According to MACE-MPA-0 (machine-learned potential), tetragonal titanium orthosilicate (P-42_1m) has a lowest optical phonon frequency at Γ (imaginary shown as negative) of 164.9 cm^-1. According to PBE, B2 TiRu has a volume of 14.7 A^3/atom. Experiment gives it a volume of 14.47 Å³/atom (diffraction). At the PBEsol level, Sc2AlGaSiO8 (Cm) (+2% biaxial strain in the (010) plane, other dimensions held) shows an E_strain of 9.601 meV/atom and an average in-plane stress (σxx + σyy)/2 (tensile > 0) of 7.046 GPa. At the PBEsol level, cubic zirconium(IV) silicate (F-43m) shows a lowest optical phonon frequency at Γ (imaginary shown as negative) of 48.67 cm^-1, a ⟨ε∞⟩ of 2.317, an isotropically averaged refractive index n(λ → ∞) of 1.522 and a birefringence (ne − no) of 0.000. Measurements on ZrSiO4 (phase not stated) find an electronic permittivity of 3.8 (from refractive index squared). Measurements on ZrSiO4 (zircon, I41/amd) find a refractive index of 1.92 (at 589 nm, 293 K) and a size of the birefringence of 0.059 (high-type zircon). At the PET-MAD-S 1.6 (machine-learned potential) level, a sheet of WMoSe4 shows a lowest optical phonon frequency at Γ (imaginary shown as negative) of 101.5 cm^-1. At the PBE level, cubic disodium disulfide (Pm-3m) shows a formation enthalpy of -0.47 eV per atom. Experiment gives NaS (P-62m) a formation enthalpy of -201.3 kJ/mol (298 K). According to rev-vdW-DF2, ZrMoS4 (P2/m) (at 2 GPa) has a longest Mo bond length in the first coordination shell of 2.443 Å and a volume change of -4.051 %. According to MACE-MPA-0 (machine-learned potential), HfO2 (Pca21) has a Voigt–Reuss–Hill shear modulus of 104.6 GPa, an E_Hill of 268.7 GPa, a ΔE (vs. P42/nmc phase) of -22.08 meV/atom, a Poisson's ratio (Voigt–Reuss–Hill average) of 0.284, a longitudinal wave velocity of the polycrystalline aggregate of 5.787 km s⁻¹ and a vt (polycrystal) of 3.178 km s⁻¹. In the lab, HfO2 (P21/c) shows a shear modulus of 109.2 GPa (powder, sonic resonance at room temperature). In the lab, HfO2 (monoclinic, P21/c) shows a Young's modulus of 240 GPa (298 K). In the lab, HfO2 (phase not stated) shows a Poisson's ratio of 0.25 (bulk value). At the PBE level, CsCl-type ruthenium monosilicide (Pm-3m) shows a unit-cell edge length a of 2.939 Å, a theoretical density of 8.444 g/cm³, a mean nearest-neighbour distance of 2.546 Å, a shortest Si–neighbor distance in the first coordination shell of 2.546 Å and a longest Si bond length in the first coordination shell of 2.546 Å. Experimentally, it has a = 2.9 Å (α, CsCl type) and a density of 8.5 g/cm³ (β, B2). At the SevenNet-l3i5 (machine-learned potential) level, alpha-CsSnI3 (Pm-3m) (-1% uniaxial strain along [001]) shows an E_strain of 0.492 meV/atom and an axial stress under uniaxial loading (tensile positive) of -0.320 GPa. At the PBEsol level, tetragonal ordered BaZr0.5Ti0.5O3 (I4mm) (at the lattice parameters of Pb2ZrTiO6) shows a CBM effective mass of 0.59 mₑ. At the PBE level, monoclinic Ge2BiSb3Te8 (Cm) (at a pressure of 3 GPa) shows a unit-cell edge length a of 26.16 Å, a b-axis lattice constant of 4.207 Å, a lattice parameter c of 7.411 Å, a theoretical density of 7.124 g/cm³, a mean nearest-neighbour distance of 2.957 Å and a shortest Bi–neighbor distance in the first coordination shell of 3.035 Å. At the rev-vdW-DF2 level, monoclinic manganese thiophosphate (C2/m) (under biaxial strain of +3% in the (001) plane, other dimensions fixed) shows a maximum site-projected spin moment of 4.214 μ_B, an E_strain of 13.72 meV/atom and an average in-plane stress (σxx + σyy)/2 (tensile > 0) of 3.611 GPa. In experiments on unstrained MnPS3 (C2/m), the ordered moment is 4.43 μB (for Mn, by neutron diffraction). According to PBE, tetragonal ordered Cd0.8Hg0.2S (I-4) has a C33 of 65.23 GPa and a C44 of 24.00 GPa. According to r2SCAN+D3(BJ), monoclinic Sn3S4Se2 (Cm) (-0.75% equibiaxial strain in (001)) (remark: doubtful) has a CBM effective mass of 0.39 mₑ. At the r2SCAN level, tetragonal RbMg2AsSe (I-4m2) (at the lattice parameters of RbCd2AsSe) (remark: doubtful) shows a mh* (harmonic average over directions) of 1.115 mₑ.